First-principles data

compound & symmetry & case & functional & remark & result & observed \\
\hline
CaI6LaNa(11-20) surface & P312 & 7.9 Å film & PBE & - & electron affinity (EA) 3.87 eV & - \\
HgMgS2(11-20) surface & R3m & 6.2 Å film & PBE & - & electron affinity (EA) 4.13 eV & - \\
Cs2Se3(100) surface & Cmc21 & 12.2 Å film & PBE & - & surface energy per unit area 0.15 J m-2 & - \\
GeO4Si & Pc & - & SevenNet-0 (machine-learned potential) & - & atomic volume 16.0 Å^3/atom & - \\
AgSc & - & thin film exposing the (110) face, about 7 Å thick & PBE & - & vacuum work function 3.54 eV & - \\
rocksalt yttrium(II) oxide(001) surface & - & 9.6 Å film & PBE & - & electronic density of states near the Fermi level (within about 0.2 eV) 0.454 states/eV per atom & - \\
alpha-vanadia(010) surface & - & 17.4 Å film & r2SCAN & - & surface energy per unit area 0.77 J m-2 & - \\
As2CaPd2 & - & thin film exposing the (100) face, about 9 Å thick (on the ordered crystal's own axes), with Sb for the outermost As & LDA & - & electronic density of states near the Fermi level (within about 0.2 eV) 0.511 states/eV per atom & - \\
BInP2(11-20) surface & R3m & 3.6 Å film & PBEsol & - & surface energy per unit area 0.25 J m-2 & - \\
HgMgS5Zn3 & Cm & neutral Zn monovacancy (site 3 of 3), 30-atom cell & vdW-DF-C09 & doubtful: the moment doesn't fit the electron count, so bands are partly filled on this k-mesh & total magnetization of the cell 0.990 Bohr magnetons; maximum spin magnetic moment on a single atom 0.284 Bohr magnetons & - \\
Cd2SnO4 & Pbam & - & PET-MAD-S 1.6 (machine-learned potential) & - & atomic volume 12.7 Å^3/atom & volume = 12.51 Å³/atom (diffraction) \\
GeHf4O16Si2Sn & P-4m2 & - & PBEsol & - & lattice parameter along the a axis 6.643 Å; cell length c 6.240 Å & - \\